DFT results

With LMBJ, we obtain for ordered CaS$_{0.25}$Se$_{0.75}$ (Cmmm) (-1.2% equibiaxial strain in (001)) a calculated smallest valence-to-conduction band gap at the same k-point of 2.899 eV.
With B1WC, we obtain for Sr$_{4}$YSc$_{7}$O$_{16}$ (Pm) (at a pressure of 8 GPa) a calculated smallest valence-to-conduction band gap at the same k-point of 4.944 eV.
In experiments on unstrained GeO2 (rutile, P42/mnm), the band gap is 4.68 eV (10 K, optical absorption). Calculations on α-PbO2-type germanium oxide (-0.75% equibiaxial strain in (001)) with HSE06 yield a calculated smallest valence-to-conduction band gap at the same k-point of 4.137 eV.
Calculations on Mo3S3Se2Te (Cm) (+1.5% biaxial strain in the (001) plane) with HSE06+D3(BJ) yield a calculated smallest valence-to-conduction band gap at the same k-point of 1.652 eV, a total energy per atom referenced to zero strain of 6.800 meV atom⁻¹ and an average in-plane normal stress (+ tensile, − compressive) of 3.822 GPa.
Calculations on In3Ga2As5 (R3m) (+3% biaxial strain in the (0001) plane, other dimensions held) with HSE06 yield a calculated smallest valence-to-conduction band gap at the same k-point of 0.254 eV.
With evGW0@r²SCAN, we obtain for YScAl2N4 (P2/m) (+3.6% biaxial strain in the (001) plane) (remark: doubtful: the result may have an error that comes from the set-up or the analysis) a calculated smallest valence-to-conduction band gap at the same k-point of 2.052 eV.
Calculations on Cu$_{2}$HgSiS$_{4}$ (Pc) (strained +4.5% in shear between [001] and [010]) with HSE06 yield a calculated smallest valence-to-conduction band gap at the same k-point of 1.937 eV, a total energy per atom referenced to zero strain of 3.356 meV atom⁻¹ and a σ$_{shear}$ of 1.217 GPa.
Calculations on KCuCl$_{2}$ (R-3m) with rSCAN yield a calculated smallest valence-to-conduction band gap at the same k-point of 3.541 eV.
With WC, we obtain for BaPdO3 (P63/mmc) a calculated smallest valence-to-conduction band gap at the same k-point of 1.665 eV.
With optPBE-vdW, we obtain for SrPb2SnTe4 (P2/m) (on the lattice of CaPb2SnTe4) a calculated smallest valence-to-conduction band gap at the same k-point of 0.736 eV.
With HSE06, we obtain for Tl$_{2}$ZrCl$_{4}$IBr (Cm) (+3% equibiaxial strain in (001)) a calculated smallest valence-to-conduction band gap at the same k-point of 3.655 eV.
With HSE06, we obtain for dicopper tin trisulfide (Cc) (at a pressure of 9 GPa) a calculated smallest valence-to-conduction band gap at the same k-point of 0.985 eV.
With HSE06, we obtain for NaCaLaF$_{6}$ (P3) a calculated smallest valence-to-conduction band gap at the same k-point of 9.669 eV.
With MS1, we obtain for LaAgMo2O8 (I-4) (at 20 GPa) a calculated smallest valence-to-conduction band gap at the same k-point of 1.988 eV.
Calculations on ScInAl2N4 (C2/m) (+2% biaxial strain in the (001) plane) with WC yield a calculated smallest valence-to-conduction band gap at the same k-point of 1.942 eV.
Calculations on NbPtGa (F-43m) with PBEsol yield a calculated smallest valence-to-conduction band gap at the same k-point of 0.488 eV.
Calculations on ordered Sc$_{0.5}$Al$_{0.5}$N (P2/m) with revM06 yield a calculated smallest valence-to-conduction band gap at the same k-point of 3.672 eV.
With r²SCAN0, we obtain for YRhTe (F-43m) (-0.8% equibiaxial strain in (111)) a calculated smallest valence-to-conduction band gap at the same k-point of 1.750 eV.
With HSE06, we obtain for NaRhS$_{2}$ (P-3m1) (uniaxially strained by +1% along [11-20]) a calculated smallest valence-to-conduction band gap at the same k-point of 2.265 eV.
With HSE06, we obtain for Mg2Cd3S4Se (Imm2) (+1.5% biaxial strain in the (001) plane, other dimensions held) a calculated smallest valence-to-conduction band gap at the same k-point of 2.571 eV.
With HSE06, we obtain for Hf3PtS3Se5 (P3m1) a calculated smallest valence-to-conduction band gap at the same k-point of 1.681 eV.
With TASK, we obtain for ordered Sc$_{0.5}$In$_{0.5}$N (I4$_{1}$/amd) (at a pressure of 2.5 GPa) a calculated smallest valence-to-conduction band gap at the same k-point of 2.711 eV.
Calculations on Mg$_{2}$CdHg$_{4}$S$_{7}$ (R3m) (+1.5% equibiaxial strain in (0001)) with DSH yield a calculated smallest valence-to-conduction band gap at the same k-point of 1.395 eV.
With HSE06, we obtain for KAlSe2 (C2) a calculated smallest valence-to-conduction band gap at the same k-point of 3.820 eV.